| crystal | symmetry | case | functional | remark | result | measured |
|---|---|---|---|---|---|---|
| K₂Nb₃F₉ | P-1, no. 2 | - | r²SCAN | - | shear modulus G 6 GPa; elastic modulus 16 GPa | - |
| BiTaO4 | Pnna | - | HSE | - | calculated Eg^dir 4.57 eV; calculated fundamental gap including spin–orbit effects 4.26 eV; ρ 9.04 g/cm^3; formation energy with respect to competing phases -34 meV atom⁻¹ | BiTaO4 (P-1): band gap 2.77 eV (powder, UV-visible diffuse reflectance); BiTaO4 (phase not stated): density 9.149 g/cm³ (from XRD lattice parameters); BiTaO4 (P-1): band gap 3.06 eV (powder, UV-vis diffuse reflectance) |
| ordered ScTe₀.₂₅Se₀.₇₅ | Pmmm, no. 47 | - | r²SCAN | - | shear modulus G 41 GPa; elastic modulus 105 GPa | - |
| Pb₂AuI₇ | P-1, no. 2 | - | r2SCAN+rVV10 | - | percentage of the positive CTE contribution offset by negative-Grüneisen modes at 300 K (r2SCAN) 0.00 % | - |
| Ti₂WIn | Fm-3m, no. 225 | (331) face | r²SCAN | - | vacuum work function 4.31 eV | - |
| Cd₂In₂Se₅ | R3m, no. 160 | - | r2SCAN+rVV10 | - | formation enthalpy -0.64 eV per atom | - |
| HfZrCN | R3m | - | r2SCAN+rVV10 | - | volume per atom 12.2 Å³/atom | - |
| Co11Ga24Al | I4/mmm | - | r²SCAN | the magnetic order is undecided | magnetic moment 0.09 Bohr magnetons per atom | - |
| Pd12PtCu6 | R-3 | (01-12) surface | r²SCAN | - | surface energy per unit area 1.76 J/m² | - |
| CeBr₂ | P6₃/mmc, no. 194 | - | r2SCAN+rVV10 | - | ρ 5.05 g/cm^3; formation energy with respect to competing phases 9 meV atom⁻¹; cohesive energy Ec 4.41 eV per atom | - |
| nickel ferrite | P4₁22, no. 91 | - | r2SCAN+U | - | overpotential for water oxidation to O₂ 0.88 V; free energy change from *OH to *O 2.11 eV; Gibbs free energy of OH adsorption 1.50 eV | - |
| MgTe₂O₅ | Pbcn, no. 60 | - | r²SCAN | - | electron DOS mass 1.31 m_0; hole density-of-states effective mass 0.82 m_0; minimum energy separation to the next conduction band for states near the CBM 0.35 eV; minimum directional electron effective mass 0.68 m_0; electron effective mass in the heaviest direction 2.74 m_0; energy separation between the CBM and the opposite-spin conduction band edge 0.00 eV | - |
| CaAg₂In | Fm-3m, no. 225 | - | r²SCAN | - | ρ 7.17 g/cm^3; formation energy with respect to competing phases 31 meV atom⁻¹; cohesive energy Ec 2.87 eV per atom; D(EF) 0.41 per eV per atom | - |
| ZrSn₂S₄ | Pbam, no. 55 | - | r2SCAN+rVV10 | - | formation enthalpy -1.04 eV per atom | - |
| K₃BiSe₃ | P2₁3, no. 198 | - | r2SCAN+rVV10 | - | calculated Eg^dir 2.41 eV | - |
| Ti₃Co₂ | P4/mmm, no. 123 | - | r²SCAN | - | K0 145 GPa | - |
| LaSbOSe2 | P21/m | start: HSE06 | G₀W₀@HSE06 | - | minimum direct energy gap Eg from HSE06-based G₀W₀ 0.41 eV; excess of the smallest direct quasiparticle bandgap over the fundamental one in one-shot GW from HSE06 0.00 eV | LaSbOSe2 (P4/nmm): band gap 1.0 eV (powder, diffuse reflectance) |
| SnGe₂O₆ | C2/c, no. 15 | - | r²SCAN | - | hole polaron level depth (ε_pol − E_VBM) 2.10 eV; self-trapping energy EST of a hole 0.78 eV | - |
| Sr₂NiRh₂ | Cmce, no. 64 | - | r²SCAN | the magnetic order is undecided | highest magnetic moment on any atom 0.72 μB; spontaneous magnetization 0.00 T; absolute value of the spin polarization at EF 0.00 %; ferromagnetic stabilization energy relative to the lowest competing magnetic order -4 meV per magnetic atom | - |
| Cd₅ZnO₆ | P31m, no. 157 | - | r²SCAN | - | formation enthalpy -1.25 eV per atom | - |
| Gd₂Hg | I4/mmm, no. 139 | - | r2SCAN+rVV10 | - | shear modulus G 31 GPa; elastic modulus 79 GPa | - |
| lithium triniobate | P2₁/c, no. 14 | - | HSE | - | volume per atom 11.4 Å³/atom | volume 11.39 Å³/atom (diffraction) |
| Ra₄GeSiSe₈ | Pmc2₁, no. 26 | - | HSE | - | calculated Eg 2.55 eV | - |
| Sr5In2Bi6 | Pbam | - | r2SCAN+rVV10 | - | K0 33 GPa | - |